## MgZnSe2 (R3m)
GGA-PBEsol results
V/N: 24.2 A^3/atom

## ZrAl<sub>2</sub> (P6/mmm)
GGA-PBEsol results
V/N: 17.7 A^3/atom

## RuCuAl (Fmmm)
r²SCAN results
V/N: 13.3 A^3/atom

## InSb (I4<sub>1</sub>/amd)
HSE results
remark: doubtful: it relaxed to a cell whose proportions differ from the given one's by over 8%
V/N: 26.8 A^3/atom
measured: InSb (F-43m): volume 33.85 Å³/atom (diffraction)

## zinc-blende ZnSe (F-43m), -3% uniaxial strain along [111]
PBEsol+U results
V/N: 22.2 A^3/atom
measured: unstrained ZnSe (F-43m): volume 22.55 Å³/atom (diffraction)

## Ba5CaGa2O2 (I4/mmm)
HSE results
V/N: 30.6 A^3/atom

## monoclinic BaSrHf3Se8 (Cm)
r²SCAN+D3(BJ) results
V/N: 29.4 A^3/atom

## V<sub>2</sub>MoCr (Fm-3m)
HSE results
V/N: 13.0 A^3/atom

## orthorhombic InAlGa2P4 (No. 38)
GGA-PBEsol results
V/N: 21.5 A^3/atom

## YSbO<sub>4</sub> (Cmmm)
r²SCAN results
V/N: 13.3 A^3/atom

## Ag<sub>2</sub>CdGeSe<sub>2</sub>Te<sub>2</sub> (C2), -0.5% uniaxial strain along [010]
r²SCAN results
V/N: 29.1 A^3/atom

## Au10SnGe (P-1)
LDA results
V/N: 17.1 A^3/atom

## VCrPt<sub>4</sub> (Pmmm), +1.5% uniaxial strain along [010]
GGA-PBEsol results
V/N: 14.0 A^3/atom

## TaNbW<sub>2</sub>C<sub>2</sub> (Pm)
r²SCAN results
V/N: 13.1 A^3/atom

## Sr<sub>2</sub>CaAl (P4mm)
MACE-MPA-0 (machine-learned potential) results
V/N: 38.8 A^3/atom

## Zn<sub>2</sub>GeSiSb<sub>3</sub>As (P1)
r²SCAN results
V/N: 26.4 A^3/atom

## Mg<sub>2</sub>AgInSe<sub>4</sub> (I-42m), at 2 GPa
r²SCAN results
V/N: 26.2 A^3/atom

## TiPtPd (P4/nmm)
MACE-MPA-0 (machine-learned potential) results
V/N: 15.8 A^3/atom

## MnFePtAl (F-43m)
LDA results
V/N: 12.4 A^3/atom

## 1T-HfS<sub>2</sub> (P-3m1), at 3 GPa
LDA results
V/N: 19.5 A^3/atom

## Ru<sub>2</sub>GaGe (Fm-3m)
HSE results
V/N: 13.3 A^3/atom

## W2SeSO8 (Cm)
PET-OMAD-S (machine-learned potential) results
V/N: 13.1 A^3/atom

## scheelite-type NaBiW<sub>2</sub>O<sub>8</sub> (I-4)
PET-OMAD-S (machine-learned potential) results
V/N: 13.2 A^3/atom

## Rb<sub>2</sub>Li<sub>2</sub>TeSe (Imma)
r²SCAN+D4+SOC results
V/N: 29.4 A^3/atom

## fluorite-type PtGa<sub>2</sub> (Fm-3m)
HSE results
V/N: 17.5 A^3/atom
measured: volume 17.21 Å³/atom (diffraction)

## Pb<sub>2</sub>HgSn<sub>3</sub>S<sub>6</sub> (C2/m)
SevenNet-l3i5 (machine-learned potential) results
V/N: 26.9 A^3/atom

## Si<sub>4</sub>GeSn<sub>3</sub> (Pmm2)
r²SCAN+SOC results
V/N: 25.5 A^3/atom

## Ga<sub>2</sub>PSb (Cm)
SCAN+rVV10 results
V/N: 23.9 A^3/atom

## Si<sub>2</sub>SSe<sub>3</sub> (Cm)
HSE06+D3 results
V/N: 29.1 A^3/atom

## K4H2ClBr (P2/m), at 6 GPa
r²SCAN+D3(BJ) results
V/N: 21.8 A^3/atom

## In<sub>2</sub>ZnSnN<sub>4</sub> (Pm)
MACE-MPA-0+D3(BJ) (machine-learned potential) results
V/N: 14.7 A^3/atom

## CsTaF<sub>6</sub> (Fm-3m)
PBEsol+D3(BJ)-ATM results
V/N: 28.5 A^3/atom